DFT results

Crystal & Space group & System & Functional & Remark & Result & experiment \\
\hline
tetragonal Ge$_4$NiPt$_3$Sr$_2$ & P-4m2 & - & r2SCAN & - & mean atomic volume 19.2 Å³ per atom & - \\
monoclinic Co$_2$Ni$_4$Pt$_3$ & C2/m & - & HSE06 & - & theoretical bandgap energy 0.00 eV & - \\
Rh2Ga2Ge & P-3m1 & neutral H interstitial, 30-atom cell, from the pure elements & PBEsol & - & E$_f$ 0.22 eV & - \\
(10-11)-oriented hexagonal LaSn$_6$V$_6$ surface & P6/mmm & 12.7 Å film & PBEsol & - & density of states within about 0.2 eV of the Fermi energy 0.715 states/eV per atom & - \\
IrTi & - & film, in (010) orientation,, about 8 Å thick ({110} on the underlying tetragonal axes), with Co for the outermost Ir & HSE06 & - & density of states within about 0.2 eV of the Fermi energy 0.611 states/eV per atom & - \\
tetragonal CHfInSc$_2$ & P4/mmm & neutral In$_{Sc}$, 30-atom cell, from the pure elements & OFR2 & doubtful: it includes the strain energy of another functional's geometry & E$_f$ 2.45 eV & - \\
Rb2VAs2 & Ibam & Cr substituting for V, 1 in 6 & r2SCAN+rVV10 & - & total spin magnetic moment of the cell 7 μB; max. atomic spin moment m$_s$ 2.740 μB & - \\
NbNiCuAl & F-43m & (110) surface, 8.5 Å film & HSE12 & doubtful: it includes the strain energy of another functional's geometry & surface energy σ 1.99 J/m2 & - \\
Ba2CaAu & P4/mmm & Cu substituting for Au, 1 in 8 & r2SCAN & - & density of states within about 0.4 eV of the Fermi energy 0.987 states/eV per atom & - \\
Zn2TaN3 & Cmc21 & (100) surface, 9.7 Å film & r2SCAN & - & surface energy σ 1.12 J/m2 & - \\
Cu2ZnSiS3Te & Cm & (010) surface, 3.8 Å film & HSE06 & - & surface energy σ 0.40 J/m2 & - \\
VFeSb & P63/mmc & (11-20) surface, 4.3 Å film & r2SCAN & doubtful & surface energy σ 0.26 J/m2 & - \\
(0 1 0)-oriented orthorhombic HgMg$_2$S$_3$ surface & Fdd2 & 6.1 Å film & optB88-vdW & - & EA 4.06 eV & - \\
MnCu2Zn6 & C2/m & - & PBEsol & not the ground state & min. optical phonon freq. at Γ (imag. as negative) 111.2 1/cm & - \\
SrIn2O4 & Fd-3m & H substituting for O, 1 in 16 & r2SCAN & - & theoretical max. energy gap near E$_F$ 2.607 eV; theoretical highest occupied to lowest unoccupied eigenvalue gap 0.000 eV & undoped SrIn2O4 (orthorhombic, Pnma): band gap = 3.67 eV (powder, diffuse reflectance) \\
(1 1 0)-oriented pyrite-type MgTe$_2$ surface & - & 12.4 Å film & WC & doubtful: it includes the strain energy of another functional's geometry & surface energy σ 0.51 J/m2 & - \\
tetragonal AgAl$_4$ & I4/m & Sn$_{Al}$ (site 1 of 2), 1 in 32 & PBEsol & - & density of states within about 0.4 eV of the Fermi energy 0.382 states/eV per atom & - \\
AsPN2F4 & Cm & - & PBEsol+D3(BJ) & - & mean atomic volume 13.4 Å³ per atom & - \\
rhombohedral C$_2$Hf$_3$N$_3$Zr$_2$ & R3m & - & SevenNet-0 (machine-learned potential) & - & Hill-averaged shear modulus G$_H$ 117.3 GPa; Young's modulus E in the Hill approximation 304.7 GPa; elastic modulus C$_{11}$ 403.5 GPa; elastic modulus C$_{12}$ 168.1 GPa; elastic modulus C$_{13}$ 182.5 GPa; elastic modulus C$_{33}$ 391.0 GPa & - \\
(0 0 1)-oriented orthorhombic CaGeO$_3$ perovskite surface & - & 10.5 Å film & HISS & - & theoretical bandgap energy 4.10 eV & - \\
Fe3Ga & Cmcm & - & PBEsol & - & magnetic moment per atom 1.61 μB/atom & - \\
(1 0 0)-oriented orthorhombic GaLa$_2$Ni$_2$ surface & Cmmm & 9.8 Å film & PET-OMat-S (machine-learned potential) & - & surface energy σ 0.96 J/m2 & - \\
orthorhombic Co$_5$Cu$_2$Ni & Pmm2 & neutral v$_{Co}$ (next to 8 Co and 4 Cu), 32-atom cell, from the pure elements & r2SCAN & - & E$_f$ 1.43 eV & - \\
trigonal GaGeY & P3m1 & - & WC & - & density of states within about 0.2 eV of the Fermi energy 0.159 states/eV per atom; average electron speed at the Fermi level 5.443 10⁵ m/s & - \\